DFT results

Fr3ScF6 (I4/m) by PBEsol -> low-frequency dielectric constant 11
half-Heusler TiPdGe by PBEsol (remark: doubtful) -> low-frequency dielectric constant 26
cubic BaRaCaWO6 (F-43m, no. 216) by r2SCAN+D3(BJ) -> low-frequency dielectric constant 27
rhombohedral Ba4TeSe3 (R-3m, no. 166) by r²SCAN -> low-frequency dielectric constant 12
NaScSTe (Cc) by PBEsol (remark: doubtful: it relaxed to a cell whose proportions differ from the given one's by over 8%) -> low-frequency dielectric constant 14
hexagonal KBrCl2 (P6_3/mmc, no. 194) by PBEsol -> low-frequency dielectric constant 6
orthorhombic Ga5AlN6 (Cmmm, no. 65), -1% biaxial strain in the (001) plane by PBEsol -> low-frequency dielectric constant 45
rhombohedral potassium niobate by PBEsol -> low-frequency dielectric constant 44; vs lab value: KNbO3 (Amm2): static permittivity 700 (293 K, approximate value)
monoclinic ScS2 (C2/m, no. 12) by r²SCAN -> low-frequency dielectric constant 14
Bi2LuO4F (C2/m) by PBEsol -> low-frequency dielectric constant 48
orthorhombic Sr2CaF6 (Immm, no. 71) by r2SCAN+D3(BJ)-ATM -> low-frequency dielectric constant 7
rhombohedral RbBiTe2 (R-3m, no. 166) by PBEsol (remark: doubtful) -> low-frequency dielectric constant 28
orthorhombic HfSiGe2O8 (Pmmm, no. 47) by PBEsol -> low-frequency dielectric constant 24
trigonal YAgS2 (P3m1, no. 156) by PBEsol -> low-frequency dielectric constant 14
orthorhombic Al5PAs2Sb2 (Imm2, no. 44) by PBEsol (remark: doubtful) -> low-frequency dielectric constant 12
triclinic Na2BeGeSe3S (P1, no. 1), -1.5% biaxial strain in the (001) plane by r²SCAN -> low-frequency dielectric constant 9
monoclinic LaY2Tl3Se6 (C2/m, no. 12) by PBEsol -> low-frequency dielectric constant 22
half-Heusler TiPtGe (F-43m, no. 216), +3% biaxial strain in the (110) plane, other dimensions held by r²SCAN -> low-frequency dielectric constant 25
triclinic In2AlGaB2N6 (P1, no. 1), at 4.5 GPa by r²SCAN -> low-frequency dielectric constant 11
tetragonal KNaCdTe2 (I-4m2, no. 119) by r²SCAN -> low-frequency dielectric constant 16
tetragonal K2AlF5 (potassium pentafluoroaluminate) (P4/mmm, no. 123) by PBEsol -> low-frequency dielectric constant 6
rhombohedral LiAg3TiSe3S (R3m, no. 160) by r²SCAN -> low-frequency dielectric constant 15
trigonal Cs6Te2SeS (P3, no. 143) by r²SCAN -> low-frequency dielectric constant 7
tetragonal B2PAs (I-42d, no. 122), -1.5% uniaxial strain along [110] by PBEsol (remark: doubtful) -> low-frequency dielectric constant 10
rhombohedral CaCdC2N4 (R-3m, no. 166), 1 + 1 superlattice by PBEsol -> low-frequency dielectric constant 10
rhombohedral CaBi2SnO6 (R3, no. 146), at 6 GPa by PBEsol -> low-frequency dielectric constant 33
tetragonal AgScS2 (P-4m2, no. 115) by PBEsol -> low-frequency dielectric constant 10
tetragonal Li2O (lithium oxide) (P4_2/mnm, no. 136), -2.4% biaxial strain in the (110) plane by PBEsol -> low-frequency dielectric constant 7; vs lab value: Li2O (Fm-3m): static permittivity 8.06 (by infrared reflectivity, on a single crystal)
cubic Ba2CdH6 (Fm-3m, no. 225) by PBEsol -> low-frequency dielectric constant 20
tetragonal PbSi5C6 (P-4m2, no. 115) by PBEsol (remark: doubtful) -> low-frequency dielectric constant 12
orthorhombic Ca5TeSe4 (Immm, no. 71), at 1 GPa by r²SCAN -> low-frequency dielectric constant 11
tetragonal K2CdZrO4 (I-4, no. 82) by r2SCAN+D3(BJ)-ATM -> low-frequency dielectric constant 9